In the lab, RbCl (Fm-3m) shows a formation enthalpy of -430.5 kJ/mol (298 K, thermochemical table). When rock-salt rubidium chloride is calculated with r2SCAN+rVV10, the formation energy is -2.28 eV/atom.

We ran r2SCAN on Ba3Y2O6 [I4/mmm] and found that its formation energy is -3.24 eV/atom.

We ran r2SCAN+rVV10 on Ba2La2O5 [Pnma] and found that its formation energy is -3.25 eV/atom.

We ran r2SCAN+rVV10 on Y4As3Se [I4/mmm, tetragonal] and found that its formation energy is -1.95 eV/atom.

We ran r2SCAN on CsK2ScV2O8 [P-3m1, trigonal] and found that its formation energy is -2.80 eV/atom.

We ran r2SCAN on Ni4PdPt3 [P4/mmm, tetragonal] and found that its formation energy is -0.09 eV/atom.

When Pr2PbO [P4/nmm, tetragonal] is calculated with vdW-DF-cx, the formation energy is -1.81 eV/atom.

We ran r2SCAN on ditungsten trinitride (W2N3) [Cm, monoclinic] and found that its formation energy is -0.56 eV/atom.

When FeNiSb4 [P21/c, monoclinic] is calculated with r2SCAN, the formation energy is -0.05 eV/atom.

We ran r2SCAN on Sr2InAl3 [Cm, monoclinic] and found that its formation energy is -0.37 eV/atom.

We ran r2SCAN+rVV10 on Tl2CdSiTe4 [I-42m, tetragonal] and found that its formation energy is -0.35 eV/atom.

When HoAuIn [P-62m, hexagonal] is calculated with PBEsol, the formation energy is -0.80 eV/atom.

We ran r2SCAN on MgCd3S4 [P-43m] and found that its formation energy is -1.02 eV/atom.

When Pd28B12O [P3m1] (no spin) is calculated with r2SCAN, the formation energy is -0.19 eV/atom.

When half-Heusler ScPtSb [F-43m, cubic] is calculated with r2SCANh, the formation energy is -1.39 eV/atom.

We ran r2SCAN on FeNi4 [I4/m] and found that its formation energy is -0.06 eV/atom.

We ran r2SCAN on Nd3GaO6 [Cmc21] and found that its formation energy is -3.29 eV/atom.

We ran r2SCAN+rVV10 on CaAlBi [I4/mmm, tetragonal] and found that its formation energy is -0.42 eV/atom.

We ran r2SCAN on hafnium tin carbide MAX phase and found that its formation energy is -0.84 eV/atom.

We ran r2SCAN on MnFe14Co [R3m, rhombohedral] and found that its formation energy is 0.00 eV/atom.

When Cu3Cd2O5 [Cmmm, orthorhombic] is calculated with r2SCAN, the formation energy is -0.85 eV/atom.

When MoMn2P12 [C2/c] is calculated with r2SCAN+rVV10, the formation energy is -0.38 eV/atom.

In the lab, CdTe (F-43m) shows a formation enthalpy of -100 kJ/mol (metal solution calorimetry). When hexagonal cadmium telluride is calculated with r2SCAN, the formation energy is -0.57 eV/atom.

We ran r2SCAN+rVV10 on LiAlGeSe4 [I-4, tetragonal] and found that its formation energy is -0.83 eV/atom.

When CsMn4Cl9 [I41/a, tetragonal] is calculated with r2SCAN+U+rVV10, the formation energy is -1.76 eV/atom.

When CeAsS [Pnma, orthorhombic] is calculated with r2SCAN+rVV10, the formation energy is -1.84 eV/atom.

When Y6Se3S2 [R-3m, rhombohedral] is calculated with r2SCAN, the formation energy is -1.92 eV/atom.

When NaAlP2S6 [Fdd2, orthorhombic] is calculated with r2SCAN, the formation energy is -0.78 eV/atom.

When K6PtSb2 [R-3m, rhombohedral] is calculated with r2SCAN+rVV10, the formation energy is -0.47 eV/atom.

When Pd2Au5Zn [P4mm, tetragonal] is calculated with r2SCAN, the formation energy is -0.17 eV/atom.

When MgAlH5 [C2221, orthorhombic] is calculated with HSE06, the formation energy is -0.11 eV/atom.

As measured, TiN (NaCl type, Fm-3m) has a formation enthalpy of -336.6 kJ/mol. When rock-salt TiN [Fm-3m] (no spin) is calculated with r2SCAN, the formation energy is -1.95 eV/atom.